Computed values

At the PBEsol level, monoclinic TaVH (Cm) shows a volume of 11 Å³ per atom.
At the PBE level, HfZrO4 (Pc) (at 10 GPa) shows a volume of 11 Å³ per atom.
At the PET-OMat-S (machine-learned potential) level, Hf2WC3 (I4/mmm) shows a volume of 12 Å³ per atom.
According to rVV10, tetragonal lead titanate (P4mm) has a volume of 14 Å³ per atom. Experimentally, it has a volume of 12.63 Å³/atom (diffraction).
At the LDA level, tetragonal KMgSb (P4/nmm) ((110)-plane biaxial strain: -1.5%) shows a volume of 29 Å³ per atom. In the lab, unstrained KMgSb (P4/nmm) shows a volume of 31.65 Å³/atom (diffraction).
According to SevenNet-l3i5 (machine-learned potential), Ti4C3N (R-3m) has a volume of 10 Å³ per atom.
According to r²SCAN+rVV10, trigonal GaBNP (P3m1) (at 6 gigapascals) has a volume of 12 Å³ per atom.
At the r2SCAN level, body-centered cubic molybdenum shows a volume of 16 Å³ per atom. As measured, it has a volume of 15.59 Å³/atom (diffraction).